Crystal & Space group & Theory & Remark & Result & experiment \\
\hline
tetragonal V-Fe-Co compound V₃FeCo₄ & I4/mmm & r2SCAN & doubtful & average DOS within approximately ±0.4 eV of the Fermi level 0.923 states/eV per atom; maximum site-projected spin moment 2.380 μ_B & - \\
perovskite LuNiO₃ & Pnma & PBEsol & - & average DOS within approximately ±0.4 eV of the Fermi level 0.309 states/eV per atom; spin polarization around the Fermi energy 2.57 %; maximum site-projected spin moment 0.629 μ_B & ordered moment = 1.4 μB (for Ni, the larger of two Ni sites' moments, at 2 K, by neutron diffraction, on a powder) \\
rhombohedral Ag-In-Sn compound Ag₈In₃Sn & R3m & LDA & doubtful: the k-mesh, or the interpolation on it, may be too coarse & average DOS within approximately ±0.4 eV of the Fermi level 0.353 states/eV per atom & - \\
trigonal Nb₂Sn₂S₇Se & P3m1 & rev-vdW-DF2 & - & average DOS within approximately ±0.4 eV of the Fermi level 0.527 states/eV per atom & - \\
orthorhombic Nb₃Co₄Ge₂Si₂ & Immm & BLYP & - & average DOS within approximately ±0.4 eV of the Fermi level 0.651 states/eV per atom & - \\
hexagonal Fe-Cu compound Fe₃Cu & P6₃/mmc & HSE06 & - & average DOS within approximately ±0.4 eV of the Fermi level 0.484 states/eV per atom; spin polarization around the Fermi energy -60.38 %; maximum site-projected spin moment 2.959 μ_B & - \\
orthorhombic Ta-V-W compound Ta₄VW & Pmmm & LDA & - & average DOS within approximately ±0.4 eV of the Fermi level 1.250 states/eV per atom & - \\
monoclinic chromium bismuth sulfide CrBiS₂ & C2/m & HSE06 & - & average DOS within approximately ±0.4 eV of the Fermi level 0.114 states/eV per atom; maximum site-projected spin moment 2.953 μ_B & - \\